[hybrid DFT (HSE06)] digallium pentatelluride (Ga2Te5) (I4/m, no. 87): computed minimum direct energy gap = 1.56 eV, bandgap calculated with spin–orbit coupling (SOC) = 1.45 eV, computed minimum direct band gap with spin-orbit coupling = 1.49 eV [experiment: Ga2Te5 (I4/m): smallest direct gap = 1.36 eV (film, optical absorption corrected for scattering)]